Computed values

DFT-PBEsol run on V2PtPdGa2 [P-6m2] (remark: not the ground state; doubtful) finished: formation enthalpy = -0.42 eV per atom
DFT-PBEsol run on Al2 Lu1 O6 Y1 [P-3m1], uniaxial [1-100] strain of -1% finished: theoretical direct gap Eg,dir = 3.871 eV
hybrid DFT (HSE06) run on ordered Sr1.5Ca1.5Si5 [C2] finished: theoretical Eg = 0.00 eV
DFT-PBEsol run on Ga2 Hf1 O6 Zn1 [P-6m2] finished: theoretical Eg = 0.00 eV
DFT (LDA) run on ordered Li3As0.5Sb0.5 [P-6m2] finished: K0 = 35 GPa
WC run on D022 VPt3 [I4/mmm], +2.4% biaxial strain in the (001) plane finished: magnetic moment = 0.07 μB per atom [measured: unstrained VPt3 (I4/mmm): saturation moment per atom = 0.025 μB (4.2 K, high-field magnetization to 150 kOe)]
hybrid DFT (HSE06) run on Cu1 In1 Pd2 [P4/mmm], biaxial ε∥ = -2%, (110) plane finished: near-Fermi-level density of states (DOS, window half-width ≈ 0.2 eV) = 0.167 states/eV per atom, average electron speed at the Fermi level = 7.043 10⁵ m/s
DFT (LDA) run on Co4InNi [P-6m2] finished: stiffness matrix element C13 = 129.0 GPa, stiffness matrix element C33 = 335.6 GPa, stiffness matrix element C44 = 87.69 GPa, maximum spin magnetic moment on a single atom = 1.715 Bohr magnetons, magnetocrystalline anisotropy energy (positive for an easy axis) = 0.029 meV/atom, E_MCA/V (easy axis positive) = 0.391 MJ/m³